Calculated properties

With r2SCAN+rVV10, we obtain for Bi2STeBr2 (P3m1) (on the lattice of Bi2STeCl2) a calculated smallest direct gap of 1.341 eV.
Calculations on Ga3BN2P2 (#115) with OFR2 yield a volume of 13 Å³/atom.
With MACE-MPA-0 (machine-learned potential), we obtain for Nb3C2 (#127) (keeping the Nb3B2 lattice) a lowest optical phonon at the zone centre (negative if imaginary) of 100.8 cm⁻¹.
With r2SCAN+SOC, we obtain for delafossite CoPdO2 (+1.6% isotropic strain within the (10-10) plane) a calculated band gap of 0.0 eV. Measurements on unstrained CoPdO2 (R-3m) find a band gap of 0 eV (a metal, no gap).
With GLLB-SC, we obtain for Zn2Cd4SeTe5 (P3m1) (+3% biaxial strain in the (0001) plane, other dimensions held) a calculated band gap of 1.0 eV.
With r2SCAN+rVV10, we obtain for InSc3N4 (#65) a volume of 12 Å³/atom.
With PET-OMat-S (machine-learned potential), we obtain for CaRuCu2 (R3m) a volume of 19 Å³/atom.
With DFT-PBEsol, we obtain for PdSrCl6 (#166) (remark: doubtful) an electron effective mass of 0.31 m_e.
Calculations on BaS3 (barium trisulfide) (#41) with DD-PBE0+SOC yield a calculated smallest direct gap of 2.649 eV. Experimentally, BaS3 (P-421m) has an optical gap of 2.6 eV (give or take 0.1, at room temperature, from a Tauc plot of transmittance, on a polycrystalline film).
Calculations on AlMo2C (#194) (keeping the Ta2AlC lattice) with DFT-r2SCAN yield a density of states within about 0.2 eV of the Fermi level of 0.550 states/eV per atom.
Calculations on MoNbSi (#189) with DFT-HSE06 yield an elastic constant C33 of 367.5 GPa, an elastic constant C44 of 150.8 GPa, a Poisson's ratio (Hill average) of 0.271, a longitudinal speed of sound in a polycrystal of 7.234 km/s, a transverse speed of sound in a polycrystal of 4.055 km/s and an elastic Debye temperature of 542.9 K.
With MACE-MPA-0 (machine-learned potential), we obtain for SnNbSe2 (#187) a volume of 24 Å³/atom.
Calculations on Ba2Sr4Se3Te3 (C2/m) with r2SCAN+rVV10 yield a hole mass (harmonic mean over directions) of 0.453 m_e and an energy of mixing from Ba2SeTe and Sr2SeTe in the R-3m structure of 13.53 meV/atom.
With DFT (LDA), we obtain for HgAuCsTe2 (#67) a volume of 34 Å³/atom.
With PET-MAD-S 1.6+D3(BJ) (machine-learned potential), we obtain for CaSr3Se8 (#3) (under uniaxial strain of +2.4% in the [001] direction, other dimensions fixed) (remark: without LO-TO splitting) a highest zone-center phonon of 254 cm-1.
Calculations on AlBP2 (#115) (under an applied pressure of 12 GPa) with DFT-r2SCAN (remark: without LO-TO splitting) yield a highest zone-center phonon of 729 cm-1.